Computed values

Formula; Symmetry; System; Theory; Remark; Result; expt.
Ba2HgB2O6; R-3m, no. 166; under 5 GPa pressure; PBE0@PBE; -; calculated min. direct gap 4.178 eV; -
MgPbBi2; P4/mmm; +2.4% biaxial strain in the (001) plane; optB86b-vdW; doubtful; mean carrier speed at the Fermi energy 8.608 10⁵ m/s; -
PbZnS2; P3m1, no. 156; -; r2SCAN; -; harmonic mean of the directional hole effective masses 0.581 m0; -
HfVNb2N4; Pmm2; -; SCAN; doubtful: it includes the strain energy of another functional's geometry; heat of formation -1.3 eV atom⁻¹; -
K3B2Nb3O12; P31m, no. 157; biaxial ε_∥ = +1.6%, (0001) plane; SevenNet-l3i5 (machine-learned potential); -; "E_strain 6.739 meV/atom; average in-plane stress (σ_xx + σ_yy)/2 (tensile > 0) 4.813 GPa"; -
NiCu; P-6m2, no. 187; -; PBEsol; -; "mass density 9.434 g cm⁻³; mean nearest-neighbour (NN) spacing 2.463 angstrom; a 2.463 angstrom; c-axis lattice parameter 4.094 angstrom; mean distance d_avg of the 12 nearest atoms from the Ni site 2.478 angstrom"; -
beta-Si3N4; -; -; PBE; -; volume per atom 11 Å^3/atom; volume 10.40 Å³/atom (295 K, diffraction)
MgZn3O4; P3m1; +1% biaxial strain in the (0001) plane; PET-MAD-S 1.6 (machine-learned potential); -; "E_strain 1.571 meV/atom; average in-plane stress (σ_xx + σ_yy)/2 (tensile > 0) 2.106 GPa"; -
GaB2PAs2; P3m1, no. 156; -; MACE-MPA-0 (machine-learned potential); -; heat of formation 0.0 eV atom⁻¹; -
Pb4SSe3; P4/mmm; -; PET-MAD-S 1.6 (machine-learned potential); -; volume per atom 29 Å^3/atom; -
Hg3ZnTe4; P-4m2; -; Stillinger-Weber (force field); -; "second-order elastic constant C44 17.55 GPa; VRH Poisson's ratio 0.345; polycrystalline longitudinal elastic wave velocity v_l 2.938 km/s; shear sound speed (polycrystalline) 1.428 km/s; θ_D^el 150.0 K"; -
Cd2SSe; R-3m; -; r2SCAN; -; heat of formation -0.7 eV atom⁻¹; -